Calculated properties

1. columbite-type SnO<sub>2</sub>, +0.8% biaxial strain in the (001) plane: r2SCAN meta-GGA (remark: without LO-TO splitting) top optical phonon 732 cm-1; vs experiment: unstrained SnO2 (rutile, P42/mnm): highest zone-centre phonon 776 cm⁻¹ (B2g Raman)
2. Li5NI2 in Immm: PET-OMAD-S (machine-learned potential) (remark: without LO-TO splitting) top optical phonon 604 cm-1
3. indium gold antimonide InAu<sub>2</sub>Sb in Pmmm, No. 47: DFT-LDA (remark: without LO-TO splitting) top optical phonon 161 cm-1
4. Pb3SnS2Se2 in R-3m: MACE-MPA-0 (machine-learned potential) (remark: without LO-TO splitting) top optical phonon 226 cm-1
5. zirconium titanium niobium nitride ZrTiNbN<sub>3</sub> in P3m1, No. 156: r2SCAN meta-GGA (remark: without LO-TO splitting) top optical phonon 557 cm-1
6. Nb2V3Fe in R-3m, +1.5% biaxial strain in the (0001) plane: DFT (PBEsol) (remark: without LO-TO splitting) top optical phonon 400 cm-1
7. YPdAgGe2 in I-4m2: DFT (PBEsol) (remark: without LO-TO splitting) top optical phonon 282 cm-1
8. Ge1 Mg1 O3 in R32, No. 155, on the lattice of MgSiO3: rigid-ion Morse (force field) (remark: without LO-TO splitting) top optical phonon 922 cm-1; vs experiment: unstrained Ge1 Mg1 O3 (R-3): highest zone-centre phonon 722 cm⁻¹ (powder, Raman and infrared spectroscopy)
9. intermetallic CoPt in P4/nmm, No. 129: r2SCAN meta-GGA (remark: without LO-TO splitting) top optical phonon 208 cm-1
10. CsNaLiTaS4 in I-4, at 4 GPa: DFT (PBEsol) (remark: without LO-TO splitting) top optical phonon 443 cm-1
11. Mg1 O8 S2 Sr1 in R-3, No. 148, +1.5% biaxial strain in the (0001) plane: HISS (remark: without LO-TO splitting) top optical phonon 1245 cm-1
12. lead mercury zinc telluride Pb<sub>2</sub>HgZnTe<sub>4</sub> in Pmm2, No. 25: r2SCAN meta-GGA (remark: without LO-TO splitting) top optical phonon 150 cm-1
13. Ag1 Cu1 Ga2 S1 Te3 in Cm, No. 8, +1.5% biaxial strain in the (001) plane: PET-MAD-S 1.6+D3(BJ) (machine-learned potential) (remark: without LO-TO splitting) top optical phonon 303 cm-1
14. zirconium niobium ruthenium nitride ZrNbRuN<sub>3</sub> in P6<sub>3</sub>22, No. 182: MACE-MPA-0 (machine-learned potential) (remark: without LO-TO splitting) top optical phonon 496 cm-1
15. titanium tin telluride TiSnTe<sub>4</sub> in P3m1, No. 156, -0.75% biaxial strain in the (0001) plane: rVV10 (remark: without LO-TO splitting) top optical phonon 221 cm-1
16. Al5 As1 Sb4 in R3m, No. 160: PET-MAD-S 1.6 (machine-learned potential) (remark: without LO-TO splitting) top optical phonon 354 cm-1
17. magnesium gallium hafnium oxide MgGa<sub>2</sub>HfO<sub>6</sub> in R3, No. 146: r2SCAN+D3(BJ) (remark: without LO-TO splitting) top optical phonon 697 cm-1
18. Ag3Zn5 in Cmmm: MACE-MPA-0 (machine-learned potential) (remark: doubtful: it relaxed to a cell whose proportions differ from the given one's by over 8%; without LO-TO splitting) top optical phonon 151 cm-1
19. cesium rubidium lithium iodide CsRbLi<sub>2</sub>I<sub>4</sub> in Imm2, No. 44, -2% biaxial strain in the (100) plane: DFT (PBEsol) (remark: without LO-TO splitting) top optical phonon 332 cm-1
20. scandium niobium boride ScNb<sub>2</sub>B<sub>6</sub> in P6/mmm, No. 191: PET-OMat-S (machine-learned potential) (remark: without LO-TO splitting) top optical phonon 803 cm-1
21. potassium barium bismuth antimonide K<sub>2</sub>Ba<sub>2</sub>BiSb in P-4m2, No. 115, -2.25% biaxial strain in the (100) plane: DFT (PBEsol) (remark: without LO-TO splitting) top optical phonon 131 cm-1
22. Ca1 Ge1 La2 N1 in P4/mmm, No. 123, on the lattice of CaLa2SnN: PET-MAD-S 1.6 (machine-learned potential) (remark: without LO-TO splitting) top optical phonon 288 cm-1
23. Ni2CuAl3 in Cmmm, at 20 GPa: EAM (force field) (remark: without LO-TO splitting) top optical phonon 390 cm-1
24. Ca2Pb3O8 in C2/m: r2SCAN meta-GGA (remark: without LO-TO splitting) top optical phonon 555 cm-1